Simulation summary

PBE predicts that NiPtAu2 [No. 187] has a calculated E_g of 0.00 eV. Experimentally, RbBe2BO3F2 (R32) has an optical gap of 7.75 eV (UV absorption edge). HSE06@PBE predicts that RbBe2BO3F2 [R32] has a calculated E_g of 7.66 eV. HSE06 predicts that AlTaO4 [Pbcn] (-0.5% biaxial strain in the (001) plane) has a calculated E_g of 4.92 eV. r2SCAN0 predicts that Sr3HfTi2O9 [No. 123] (pressurized to 4 GPa) has a calculated E_g of 4.34 eV. In the lab, TiO2 (anatase, I41/amd) at ambient pressure shows a band gap of 3.3 eV. HSE03 predicts that anatase (TiO2) (pressurized to 9 GPa) has a calculated E_g of 3.28 eV. PBEsol predicts that AgCuO [Cmme] (at 2.5 GPa) has a calculated E_g of 0.23 eV. PBE gives Ti4CrN5 [R-3m] (at 6 GPa) a calculated E_g of 0.00 eV. r2SCAN+D3(BJ) gives Cu2NF [P-4m2] a calculated E_g of 0.00 eV. r2SCAN gives H4NF Ih (+0.5% (0001) biaxial strain) a calculated E_g of 6.55 eV. PBEsol predicts that YSc2AlN4 [No. 160] has a calculated E_g of 0.15 eV. PBE0@PBE gives Ba2Zr6BCl17 [I4/m] a calculated E_g of 2.38 eV. When VO2 (monoclinic, P21/c) is measured, the optical gap is 0.62 eV (semiconducting phase, just below the 340 K transition, optical measurements). HSE06 predicts that VO2 [Fm-3m] has a calculated E_g of 0.00 eV. HSE06 gives VHI [P63/mmc] a calculated E_g of 0.00 eV. PBEsol predicts that Si3As4 [No. 159] has a calculated E_g of 0.24 eV. Measurements on Nb2O5 (phase not stated) find a band gap of 3.49 eV (approximate). PBE gives Nb2O5 [No. 25] a calculated E_g of 1.37 eV. r2SCAN predicts that alpha-quartz BeF2 [No. 152] (+0.75% (0001) biaxial strain) has a calculated E_g of 9.20 eV. HSE06@PBE gives Al4B3P7 [No. 8] (+1% (001) biaxial strain) a calculated E_g of 1.65 eV. Experiment gives Ga4PAs3 (alloy, F-43m) a band gap of 1.72 eV (film, photoluminescence). PBE0@PBE gives Ga4PAs3 [No. 38] (+1.5% (001) biaxial strain) a calculated E_g of 1.99 eV. rev-vdW-DF2 gives AlBAs2 [No. 35] a calculated E_g of 0.00 eV. GFN1-xTB (tight binding) predicts that AlB5N6 [No. 8] (-1.2% (100) biaxial strain) has a calculated E_g of 3.40 eV. mBJ predicts that In2GaBAs4 [No. 82] has a calculated E_g of 1.25 eV. r2SCAN gives Sn3Si5C4Ge4 [No. 156] (pressurized to 5 GPa) a calculated E_g of 0.00 eV. Experiment gives LiTaO3 (R3c) a band gap of 4.7 eV. PBEsol gives ferroelectric LiTaO3 [No. 161] a calculated E_g of 3.80 eV. PBEsol gives WTiCN [No. 164] (-0.75% (0001) biaxial strain) a calculated E_g of 0.00 eV. rev-vdW-DF2 gives NbSi3C2Ge2 [No. 35] a calculated E_g of 0.00 eV. PBE0 gives β-CrPO4 (-3% (001) biaxial strain) (remark: not the ground state) a calculated E_g of 4.47 eV. Experiment gives PbS (Fm-3m) a band gap of 0.41 eV (bulk). rev-vdW-DF2 gives PbS [No. 63] a calculated E_g of 1.06 eV. PBE predicts that Mg3ZnS3Se [No. 25] has a calculated E_g of 2.67 eV. HSE06 gives Pb2HfTiO6 [No. 99] a calculated E_g of 3.72 eV. PBEsol predicts that Pb2HfSnO6 [Pmm2] has a calculated E_g of 2.16 eV. As measured, PbTe (Fm-3m) has a band gap of 0.31 eV (direct). B3PW91 predicts that zinc-blende PbTe [F-43m] has a calculated E_g of 0.80 eV. PBE gives YInAl2N4 [No. 25] a calculated E_g of 1.30 eV.